DFT results

* Ba₄ZnCuO₆ in C2/m: r2SCAN magnetic moment per atom 0.1 μB/atom
* full-Heusler Co₂FeAl, (001) plane strained biaxially by -3%, remaining dimensions unchanged: r2SCAN+rVV10 magnetic moment per atom 1.3 μB/atom [experimental value: unstrained Co2FeAl (Heusler, Fm-3m): saturation moment per atom = 1.3 μB]
* VRh₂Sn in I4/mmm: LDA magnetic moment per atom 0.3 μB/atom
* Pb₂NiF₆ in P-3, with the lattice vectors of Sn₂NiF₆: SCAN0 magnetic moment per atom 0.2 μB/atom
* BaOsRuO6 in P312: PBEsol+SOC magnetic moment per atom 0.0 μB/atom
* NiWO₄ in P2/c, ε_biax = +3% in the (100) plane: HSE06 (remark: not the ground state) magnetic moment per atom 0.3 μB/atom
* MgMnPt₂ in Pmmm, [110] axis strained uniaxially by +0.75%: AM05 magnetic moment per atom 0.0 μB/atom
* Mn₄Ni₄BiSb₃ in P-43m: AM05 magnetic moment per atom 1.3 μB/atom
* FrRuF₆ in R-3: MS-PBEl magnetic moment per atom 0.4 μB/atom
* Ni2Bi in Fd-3m: LDA magnetic moment per atom 0.2 μB/atom
* SrPbFeNbO6 in F-43m: PBEsol+U (remark: not the ground state) magnetic moment per atom 0.5 μB/atom
* cubic perovskite BaRuO₃: OFR2 (remark: doubtful) magnetic moment per atom 0.4 μB/atom [experimental value: saturation moment per atom = 0.16 μB (3C cubic perovskite)]
* Ba2CuSeO6 in Fm-3m: PBEsol magnetic moment per atom 0.1 μB/atom
* Mn₂VO₄ in C2/m: PBEsol+SOC (remark: not the ground state) magnetic moment per atom 1.6 μB/atom
* MnGa in Pm-3m: PBEsol magnetic moment per atom 0.9 μB/atom
* Ba₂CoO₃ in Immm: PBEsol+SOC magnetic moment per atom 0.3 μB/atom
* 1T-VSe₂: r2SCAN magnetic moment per atom 0.4 μB/atom
* Ni₃AgN in Pm-3m, (001) plane strained biaxially by +3%, remaining dimensions unchanged: PBEsol magnetic moment per atom 0.1 μB/atom
* TiVTaS6 in P3m1, on the lattice of TiSnTaS6: PBEsol magnetic moment per atom 0.1 μB/atom
* SrRuTeO₆ in P312: mBJ magnetic moment per atom 0.2 μB/atom
* Ca₂ZrMnO₆ in Fm-3m: DD-PBE0 (remark: not the ground state) magnetic moment per atom 0.3 μB/atom
* CdVAlO₄ in Imma: HISS magnetic moment per atom 0.3 μB/atom
* MnAlF5 in Immm: HSE06 magnetic moment per atom 0.7 μB/atom
* Ti₃Co₂Cu in P4/mmm, (001) plane strained biaxially by +3%, remaining dimensions unchanged: LDA magnetic moment per atom 0.0 μB/atom